Computed values

1. hexagonal Ni₆As₂P [P-6, no. 174], biaxially strained by +0.75% in the (0001) plane: PBEsol volume 11.8 Å³ per atom
2. trigonal ZnCdO₂ [P3m1, no. 156], biaxially strained by +1.2% in the (0001) plane: PBE volume 14.8 Å³ per atom
3. W3NbS4Te4 [Pm], -2.4% biaxial strain in the (010) plane: PBE+D3(BJ) volume 20.8 Å³ per atom
4. B2 RuSc, at a pressure of 4 GPa: PBEsol volume 15.5 Å³ per atom; vs experiment: RuSc (Pm-3m) at ambient pressure: volume = 16.43 Å³/atom (diffraction)
5. β-gallium selenide [P6₃/mmc, no. 194], biaxially strained by +2.4% in the (0001) plane: PBE+D3(BJ) volume 25.4 Å³ per atom; vs experiment: unstrained GaSe (P63/mmc): volume = 24.13 Å³/atom (diffraction)
6. orthorhombic SiZrO₄ [Cmmm, no. 65], at a pressure of 3 GPa: PBEsol volume 10.2 Å³ per atom; vs experiment: SiZrO4 (I41/amd) at ambient pressure: volume = 10.88 Å³/atom (diffraction)
7. monoclinic Zn₃Mg₃SSe₅ [Cm, no. 8], biaxially strained by +0.75% in the (001) plane: PBE volume 24.8 Å³ per atom
8. tetragonal CuAgTi₂ [P4mm, no. 99], biaxially strained by -0.75% in the (001) plane: PBE volume 15.8 Å³ per atom
9. NiAu [R-3m]: EAM (force field) volume 14.3 Å³ per atom
10. K3FeCo2F9 [P63/mmc]: PBE+U volume 14.9 Å³ per atom
11. ceria (CeO2) [Fm-3m]: PBE volume 13.6 Å³ per atom; vs experiment: volume = 13.18 Å³/atom (298 K, diffraction)
12. hexagonal thallium gallium disulfide (TlGaS₂) [P-6m2, no. 187]: PBE+D3(BJ) volume 24.5 Å³ per atom
13. cubic strontium titanate [Pm-3m, no. 221], at a pressure of 5 GPa: PBEsol volume 11.5 Å³ per atom; vs experiment: SrTiO3 (Pm-3m) at ambient pressure: volume = 11.85 Å³/atom (diffraction)
14. tetragonal TaSe₄ [P4/mcc, no. 124]: PBE volume 23.2 Å³ per atom
15. hexagonal Ge₃Sn₃N₈ [P-6, no. 174]: PET-OMat-S (machine-learned potential) volume 14.7 Å³ per atom
16. Ga6P3As2Sb [Cm], -1% biaxial strain in the (010) plane: GFN1-xTB (tight binding) volume 23.6 Å³ per atom